Crystal; Symmetry; Case; Theory; Result; measured
monoclinic HfO2; -; -; DD-RSH-CAM; calculated bandgap 6.7 eV; band gap = 5.31 eV (monoclinic, powder, 300 K, diffuse reflectance)
B2NP; Pmn2_1; -; sX-LDA; calculated bandgap 0.6 eV; -
Fe2Co5Ni5; C2/m; biaxial ε∥ = +0.5%, (010) plane; DFT (PBEsol); average volume per atom 11 Å^3/atom; -
Zr2WTi2C5; R-3m; -; hybrid DFT (HSE06); density of electronic states g(E) within roughly 0.4 eV on either side of the Fermi level 0.172 states/eV per atom; -
CaSrZr2O6; I-42m; at 4 GPa; evGW@r2SCAN; calculated lowest direct band-gap energy E_dir 6.371 eV; -
NbAuAl; P6_3/mmc; -; PET-MAD-S 1.6 (machine-learned potential); bulk modulus B0 156 GPa; -
Sc2Zr3N4; P-3m1; -; SevenNet-0 (machine-learned potential); "elastic stiffness coefficient c44 56.53 GPa; Hill-averaged Poisson ratio 0.325; speed of sound (longitudinal, polycrystalline) 6.670 km s⁻¹; polycrystalline shear wave velocity 3.398 km s⁻¹; ΘD (elastic) 478.9 K"; -
LuNiSi; I4_1md; -; MACE-MPA-0 (machine-learned potential); minimum optical phonon frequency ω_min at the Γ point (imaginary modes negative) 72.34 1/cm; -